Computed values

rhombohedral MnCo4In3 [R-3m] (+1.5% biaxial strain in the (0001) plane, other dimensions held) was studied in DFT-PBEsol, where its net magnetic moment equals 0.70 μB per atom.
Within DFT (LDA), orthorhombic Co7Pt [Fmm2] (on the lattice of Ru7Pt) is found to have a net magnetic moment of 1.56 μB per atom.
tetragonal Ca2MnO3Br [P4/nmm] was studied in DFT-r2SCAN (remark: not the ground state), where its net magnetic moment equals 0.57 μB per atom.
Within WC, tetragonal NbMnGa [I4mm] (remark: doubtful) is found to have a net magnetic moment of 0.00 μB per atom.
LiNi2 [Imma] was studied in AM05, where its net magnetic moment equals 0.26 μB per atom.
monoclinic RuInO4 [P2_1/c] was studied in SOGGA, where its net magnetic moment equals 0.20 μB per atom.
Within DFT-PBEsol, Mn2AlB2 MAB phase (spins parallel) is found to have a net magnetic moment of 0.12 μB per atom.
Within r2SCAN+rVV10, tetragonal Ta4CoW5 [P4/mmm] (on the lattice of Ta4NbW5) is found to have a net magnetic moment of 0.21 μB per atom.
tetragonal Y2Ni3MnGe4 [P-4m2] (-1.6% biaxial strain in the (001) plane) was studied in DFT-r2SCAN, where its net magnetic moment equals 0.36 μB per atom.
Within DFT-r2SCAN, Ca3HfTiMnO9 [P3m1] is found to have a net magnetic moment of 0.20 μB per atom.
Within vdW-DF2, rhombohedral Mg2NiGaO6 [R3] (+0.5% biaxial strain in the (0001) plane) is found to have a net magnetic moment of 0.10 μB per atom.
Within HISS, orthorhombic GdY2Zn6Al6 [Fmmm] is found to have a net magnetic moment of 0.48 μB per atom.
CrGaF6 [R-3] was studied in mBJ, where its net magnetic moment equals 0.38 μB per atom.
orthorhombic VAu2 [Cmcm] (+2.4% biaxial strain in the (010) plane) was studied in DFT-PBEsol, where its net magnetic moment equals 0.00 μB per atom.
cubic Sr2MnReO6 [Fm-3m] (at 8 GPa) was studied in DFT-PBEsol (remark: doubtful), where its net magnetic moment equals 0.10 μB per atom. Experiment gives Sr2MnReO6 (double perovskite, P21/c) at ambient pressure a saturation moment per atom of 0.28 μB (4.2 K, at 5 T).
Within HSE12s, orthorhombic CrFe2Si3 [Cmmm] is found to have a net magnetic moment of 1.11 μB per atom.
cubic TiCo [Pm-3m] (-1% biaxial strain in the (110) plane) was studied in DFT-PBEsol, where its net magnetic moment equals 0.35 μB per atom.
Within HSEsol, tetragonal MnCo2In3 [P4/mmm] is found to have a net magnetic moment of 1.18 μB per atom.
Within DFT-HSE06, tetragonal Ba2NiP2 [I4/mmm] (at 3 GPa) is found to have a net magnetic moment of 0.40 μB per atom.
Within DFT-r2SCAN, monoclinic TiCo5 [Cm] (+1.5% biaxial strain in the (010) plane, other dimensions held) (remark: doubtful: a reported test of magnetic order or of stability may not show what is said of it) is found to have a net magnetic moment of 1.10 μB per atom.
Pb2Cr3As2O2 [I-4m2] (-2% biaxial strain in the (001) plane) was studied in TM, where its net magnetic moment equals 0.39 μB per atom.
Within LAK, hexagonal MoReS4 [P-6m2] is found to have a net magnetic moment of 0.17 μB per atom.
hexagonal Ba2PdNiSb2 [P-6m2] was studied in HSE12, where its net magnetic moment equals 0.20 μB per atom.
Within SCAN, trigonal Ta2CrGe3C6 [P3m1] is found to have a net magnetic moment of 0.21 μB per atom.
tetragonal Cr8Co [I4/mmm] was studied in DFT-PBEsol, where its net magnetic moment equals 0.25 μB per atom.
Within v2-sregTM, cubic TaCoNiTi [F-43m] is found to have a net magnetic moment of 0.15 μB per atom.
Within DFT-PBEsol, orthorhombic PVO4 [Cmcm] (spins up-down-up-down) is found to have a net magnetic moment of 0.00 μB per atom.
trigonal NiCo2Pd [P3m1] was studied in rMS-RPBEl, where its net magnetic moment equals 1.11 μB per atom.
hexagonal Co2B [P6_3/mmc] was studied in DFT-r2SCAN, where its net magnetic moment equals 0.83 μB per atom. In the lab, Co2B (I4/mcm) shows a net moment of 0.54 μB/atom (at a low temperature, by magnetometry, on a single crystal).
Within DFT-r2SCAN, tetragonal Nb2MnCu9 [P4/mmm] (on the lattice of Nb2MnPt9) is found to have a net magnetic moment of 0.72 μB per atom.
Within HISS, tetragonal UNCl [P4/nmm] is found to have a net magnetic moment of 0.67 μB per atom.
NpP [Fm-3m] was studied in DFT-r2SCAN, where its net magnetic moment equals 1.91 μB per atom.